Q: What does PET-OMat-S (machine-learned potential) give for NbMnSi (space group No. 189)?
A: The atomic volume is 14.0 Å3/atom.
Experiment gives NbMnSi (P-62m) a volume of 14.07 Å³/atom (diffraction).

Task: estimate the GFN1-xTB (tight binding) result for Ge<sub>2</sub>Si<sub>9</sub>C (space group No. 156).
Answer: atomic volume 20.8 Å3/atom

Q: What does PET-OMAD-S (machine-learned potential) give for GeSc<sub>2</sub>Se<sub>2</sub>Te<sub>2</sub> (space group No. 119) ([100] axis strained uniaxially by +0.75%)?
A: The atomic volume is 25.7 Å3/atom.

Q: What does DFT (PBE) give for PbGe (space group F-43m) (remark: without LO-TO splitting)?
A: The highest optical phonon frequency at Γ is 167 cm-1.